DFT results

1. ZrGa2Al [I-4m2]: MACE-MPA-0 (machine-learned potential) V/N 17 Å³/atom
2. Ba2Al3GaSe8 [Pm]: PBEsol V/N 28 Å³/atom
3. Ga4As3Bi [P-43m]: GFN1-xTB (tight binding) V/N 27 Å³/atom
4. Ta3Nb3Pd2 [R32]: r2SCAN V/N 17 Å³/atom
5. PrRuGe [P4/nmm]: PBEsol V/N 20 Å³/atom
6. CoNi4Cu2 [C2/m]: HSE06 (remark: doubtful: the cell isn't fully relaxed) V/N 12 Å³/atom
7. TaPt3 [Pmmn]: PET-OMAD-S (machine-learned potential) V/N 15 Å³/atom; vs experimental value: volume 15.39 Å³/atom (diffraction)
8. CsVN2 [Fd-3m]: HSE06 V/N 18 Å³/atom
9. CuInTe2 [Pmn21]: r2SCAN V/N 30 Å³/atom; vs experimental value: CuInTe2 (I-42d): volume 29.33 Å³/atom (diffraction)
10. Sc6HfZrO2 [Cm]: MACE-MPA-0 (machine-learned potential) V/N 19 Å³/atom
11. PdSnS4 [P-1]: HSE06+D3(BJ) V/N 19 Å³/atom
12. TaNbGe [Pnma]: r²SCAN+SOC V/N 17 Å³/atom
13. Nb3PtS8 [P-3m1]: r²SCAN+D3(BJ) V/N 20 Å³/atom
14. SrPdTe [Fdd2]: HSE06 V/N 27 Å³/atom
15. VPd2Zn [P4/mmm]: SevenNet-l3i5 (machine-learned potential) V/N 15 Å³/atom
16. Cu8In6Sn6BiSb3 [Pm]: MACE-MPA-0 (machine-learned potential) V/N 23 Å³/atom
17. Sc4TaP3N2 [Imm2]: vdW-DF2 V/N 16 Å³/atom
18. Ti2Rh3 [I4/mmm]: PET-OMAD-S (machine-learned potential) V/N 14 Å³/atom
19. Cs2AgIrCl6 [Fm-3m]: r2SCAN V/N 27 Å³/atom
20. H4Al2Si2O9 [P1]: rev-vdW-DF2 V/N 10 Å³/atom; vs experimental value: volume 9.67 Å³/atom (2 K, diffraction)
21. TaNb2Si2 [P4/mbm]: PBEsol V/N 16 Å³/atom
22. WZ InP: GFN1-xTB (tight binding) V/N 27 Å³/atom; vs experimental value: InP (F-43m): volume 25.03 Å³/atom (diffraction)
23. Ni5Cu [P-6m2]: PET-OMat-S (machine-learned potential) V/N 11 Å³/atom
24. Ge2Bi2Se5 [Cm]: PET-MAD-S 1.6 (machine-learned potential) V/N 28 Å³/atom